Simulation summary

compound & space group & case & method & remark & result & experiment \\
\hline
Sc$_3$InO$_6$ & R3 & Pb$_{In}$, 1 of 4 replaced & PBEsol & - & unit-cell parameter a 5.395 Å; c lattice constant 14.32 Å; avg. dopant–NN distance (6 neighbors) 2.341 Å; lattice volume change on a per-atom basis 1.272 % & - \\
SnNi$_3$(0001) slab & P6$_3$/mmc & film 6.3 angstroms in thickness & RPBE & doubtful & density of states N(E) averaged over approximately E$_F$ ± 0.2 eV 1.044 states/eV per atom & - \\
Zn2SiGeAs4 & I-4 & neutral As vacancy, 40-atom cell, from the pure elements & revPBE+D3(BJ) & doubtful: it includes the strain energy of another functional's geometry & formation enthalpy 2.2 eV & - \\
delta-Al$_3$Pd$_2$ & P$\bar{3}$m1 & O$_{i}^{0}$, 30-site supercell & LDA & - & density of states N(E) averaged over approximately E$_F$ ± 0.4 eV 0.235 states/eV per atom & - \\
ScBSe$_3$(100) slab & I$\bar{4}$m2 & film 5.4 angstroms in thickness & LDA & - & electron work function 5.0 eV & - \\
D022 Pd$_3$Nb(100) slab & I4/mmm & film 5.8 angstroms in thickness & PBE & - & density of states N(E) averaged over approximately E$_F$ ± 0.2 eV 0.946 states/eV per atom & - \\
bismuth oxyselenide(101) slab & I4/mmm & film 11.1 angstroms in thickness & LDA & - & electron affinity χ 3.7 eV & - \\
H$_{12}$CrN$_4$Cl$_2$I & C2/m & I$_{Cl}^{0}$, 40-site supercell, all Δμ = 0 relative to the elemental phases & SevenNet-l3i5 (machine-learned potential) & doubtful: it relaxed to a cell whose proportions differ from the given one's by over 8% & formation enthalpy 1.1 eV & - \\
RuMoV$_2$ & Fm$\bar{3}$m & - & r2SCAN & doubtful & mean Fermi velocity ⟨v$_F$⟩ 3.064 10⁵ m/s & - \\
In4BiP3 & I4mm & - & PET-MAD-S 1.6 (machine-learned potential) & - & compression modulus 34 GPa & - \\
ordered Sn$_{0.2}$Ge$_{0.8}$Te & Cm & Bi$_{Te}$ (site 3 of 3), 10% Bi substitution & r2SCAN & - & theoretical gap between the highest occupied and lowest unoccupied levels 0.000 eV & - \\
moganite (silica) & - & - & HSE06@PBE & - & theoretical direct gap E$_g$,dir 7.973 eV & SiO2 (P42/mnm): optical gap 8.75 eV (single crystal, 290 K, optical absorption threshold) \\
GeSi$_3$C$_3$Sn & P3m1 & V$_{Si}^{0}$ (site 1 of 3), 32-site supercell & PBE & - & density of states N(E) averaged over approximately E$_F$ ± 0.4 eV 0.169 states/eV per atom & - \\
In$_2$Sc$_3$YP$_3$N$_3$ & C2/m & - & LDA & doubtful: it includes the strain energy of another functional's geometry & energy of mixing ΔE$_{mix}$ (reference states: YSc$_3$In$_2$N$_6$ and YSc$_3$In$_2$P$_6$, both in space group C2/m) 241.6 meV per atom & - \\
MoCo2B4 & Immm & (001) surface, 6.2 Å film & PBEsol & doubtful: it includes the strain energy of another functional's geometry & surface energy σ 2.7 J/m^2 & - \\
δ-tungsten mononitride(11$\bar{2}$0) slab & - & film 10.0 angstroms in thickness & PBE & - & mean nearest-neighbour (NN) spacing 2.154 Å; slab thickness d between the centres of the outermost atoms 8.474 Å; closest atom–atom distance 2.109 Å & - \\
LaNbO4 & I41/a & (001) surface, 11.5 Å film & HSE06@PBE & - & electron affinity χ 2.1 eV & - \\
orthorhombic nickel monosilicide & Pnma & Ga$_{Si}$, 1 of 16 replaced & MACE-MPA-0 (machine-learned potential) & - & energy of substitution 0.3 eV & - \\
ordered Mo$_{0.5}$W$_{0.5}$SSe & P3m1 & Te$_{Se}$ (next to 3 Mo), 1 of 8 replaced & LDA & - & theoretical largest gap near E$_F$ 0.438 eV; theoretical gap between the highest occupied and lowest unoccupied levels 0.438 eV & Mo0.5W0.5SSe (alloy, P63/mmc): optical gap 1.74 eV (nanostructure, UV-Vis absorbance) \\
Si$_4$GeC$_3$ & Pm & - & LDA & doubtful: it includes the strain energy of another functional's geometry & energy of mixing ΔE$_{mix}$ (reference states: SiGe and SiC, both in space group Ama2) -220.0 meV per atom & - \\
ordered ZnTe$_{0.75}$Se$_{0.25}$ & Amm2 & - & PET-OMAD-S (machine-learned potential) & - & heat of formation -0.5 eV per atom & - \\
Al$_2$GeSiO$_7$(010) slab & Cm & film 3.9 angstroms in thickness & PBE & - & theoretical direct gap E$_g$,dir 1.172 eV & - \\
CrFeTe2 & Imm2 & (010) surface, 17.1 Å film & LDA & - & net magnetization 1.5 Bohr magnetons per atom & - \\
TaVS5 & Pmm2 & sheet, 1 layer & optB88-vdW & - & density of states N(E) averaged over approximately E$_F$ ± 0.2 eV 0.275 states/eV per atom & - \\
In4Al2PAs5 & Cm & - & PBEsol & - & CBM effective mass 0.04 mₑ & - \\
CaHfO2F2 & R3m & (11-20) surface, 5.5 Å film & PBE & doubtful: it includes the strain energy of another functional's geometry & surface energy σ 0.5 J/m^2 & - \\
NbTaYLaO$_8$ & C2 & - & MACE-MPA-0 (machine-learned potential) & - & V/N 13 Å^3/atom & - \\
cubic lanthanum dihydride & - & H$_{i}^{0}$, 48-site supercell & r2SCAN & - & maximum atomic displacement in the host lattice 0.052 Å & - \\
BiNb$_6$Sb & Pm$\bar{3}$ & - & PBE & - & ρ$_{calc}$ 9.718 g/cm³; mean nearest-neighbour (NN) spacing 2.721 Å; unit-cell parameter a 5.334 Å; mean Sb–neighbor distance (12 nearest neighbors) 2.975 Å; mean Bi–neighbor distance (12 nearest neighbors) 2.989 Å & - \\
ordered Sn$_{0.25}$Ge$_{0.125}$Si$_{0.625}$ & Cm & - & GFN1-xTB (tight binding) & - & isotropic shear modulus μ (Hill approximation) 31.43 GPa; Young's modulus (Voigt–Reuss–Hill average) 77.30 GPa & - \\
LiBeAs & P4/nmm & neutral Li vacancy, 48-atom cell, from the pure elements & PET-OMat-S (machine-learned potential) & - & formation enthalpy 1.2 eV & - \\
Heusler InCo$_2$Fe & - & - & RPBE & doubtful: it includes the strain energy of another functional's geometry & heat of formation 0.1 eV per atom & - \\